Pt2Al (P6_3/mmc); EAM (force field) (remark: doubtful: it relaxed to a cell whose proportions differ from the given one's by over 8%); cell volume per atom: 15 Å³/atom
NbS2, free-standing 2D crystal, keeping the NbSe2 lattice; DFT-PBE; lowest zone-center optical phonon frequency (negative if imaginary): 157.0 cm^-1
GaP, keeping the AlP lattice; DFT-PBEsol; orientationally averaged electronic relative permittivity ε_r,∞: 10.77; zero-frequency electronic refractive index (directional average): 3.282; n_e − n_o: 0.000 [expt.: unstrained GaP (F-43m): refractive index = 3.3 (300 K); unstrained GaP (cubic, F-43m): electronic permittivity = 8.8]
CsKH6HfO6 (R3); DFT-PBE (remark: doubtful: it relaxed to a cell whose proportions differ from the given one's by over 8%); calculated direct band gap: 4.723 eV
Zn2PI (P3m1); DFT (LDA); bulk modulus K: 43 GPa
GeC (P3m1), -4.5% (0001) biaxial strain, out-of-plane dimension fixed; DFT-r2SCAN; avg. NN distance r_NN: 1.909 Å; shortest Ge–neighbor distance in the first coordination shell: 1.908 Å; longest center-to-vertex distance in the Ge coordination polyhedron: 1.953 Å
GaAl3N4 (P3m1), +3% biaxial strain in the (0001) plane, other dimensions held; DFT-PBEsol; lowest zone-center optical phonon frequency (negative if imaginary): 135.6 cm^-1; orientationally averaged electronic relative permittivity ε_r,∞: 5.007
RuCu3Al8 (C222); PET-MAD-S 1.6 (machine-learned potential); cell volume per atom: 15 Å³/atom
calcite-type GaBO3 (R-3c), +1.2% biaxial strain in the (0001) plane; DFT-r2SCAN; a: 4.637 Å; lattice parameter c: 14.08 Å; density ρ: 4.884 g/cm³; avg. NN distance r_NN: 1.509 Å; shortest Ga–neighbor distance in the first coordination shell: 2.010 Å; longest center-to-vertex distance in the Ga coordination polyhedron: 2.010 Å [expt.: unstrained GaBO3 (R-3c): a = 4.571, c = 14.192 Å (single crystal, 293 K, single-crystal X-ray diffraction)]
WNb2VO8 (Pm); LDA+U; total magnetic moment per atom: 0.1 μB per atom
HfZrTiN3 (P3m1), +1.6% isotropic strain within the (0001) plane; DFT-PBEsol; cell volume per atom: 11 Å³/atom
PbGe3Se4 (Pm), +3% (001) biaxial strain, out-of-plane dimension fixed; DFT (LDA); m_h* (harmonic average over directions): 0.652 mₑ; strain-induced change in total energy: 12.86 meV/atom; mean in-plane stress σ_∥ (positive = tensile): 2.737 GPa
ordered Mg0.25Zn0.75O (P3m1), -2.4% isotropic strain within the (11-20) plane; DFT-PBEsol; out-of-plane strain normal to (11-20): 2.825 %
LiAgGeO3 (Pmm2); DFT-PBE; a: 3.083 Å; b-axis lattice constant: 10.68 Å; lattice parameter c: 5.110 Å; density ρ: 4.647 g/cm³; avg. NN distance r_NN: 1.870 Å; shortest Ag–neighbor distance in the first coordination shell: 2.237 Å
YB6 (Pm-3m); AM05 (remark: doubtful); G_VRH: 79.77 GPa; elastic constant C44: 33.93 GPa; polycrystalline Poisson's ratio ν (Hill average): 0.304; polycrystalline longitudinal elastic wave velocity v_l: 8.673 km s⁻¹; transverse wave speed c_T in a polycrystalline solid: 4.601 km s⁻¹; elastic Debye temperature θ_D: 718.3 K [expt.: Debye temperature = 706 K (CaB6-type cubic, single crystal, calorimetric, low-temperature specific heat)]
cubic SrTiO3 (Pm-3m), at 10 GPa; DFT (LDA) (remark: doubtful); m_h* (harmonic average over directions): 1.069 mₑ
h-BN (P6_3/mmc), uniaxially strained by -0.8% along [1-100]; rev-vdW-DF2; lowest zone-center optical phonon frequency (negative if imaginary): 36.27 cm^-1
SiSSe (I2_12_12_1), keeping the GeSSe lattice; DFT-PBEsol; calculated electronic band gap: 2.4 eV
Sr2SnS4 (Ama2), uniaxially strained by -1% along [100]; HSE06@PBE; calculated electronic band gap: 3.6 eV
ZnCdGeO3 (P4mm); r2SCAN+rVV10; density ρ: 5.866 g/cm³; avg. NN distance r_NN: 2.092 Å; a: 3.939 Å; lattice parameter c: 10.89 Å; average of the 4 shortest interatomic distances from the Ge site: 2.169 Å
MnTe (Cmcm); DFT-HSE06; largest atomic spin magnetic moment: 4.359 μ_B [expt.: MnTe (NiAs type, P63/mmc): ordered moment = 5 μB (for Mn)]
MgGe2ZrO5 (P3m1), +1.5% (0001) biaxial strain, out-of-plane dimension fixed; HSE06@PBE; calculated electronic band gap: 2.3 eV
YScGaN3 (Imm2); GLLB-SC; m_h* (harmonic average over directions): 0.544 mₑ
In2V2O3S3 (C2); DFT-HSE06; largest atomic spin magnetic moment: 1.463 μ_B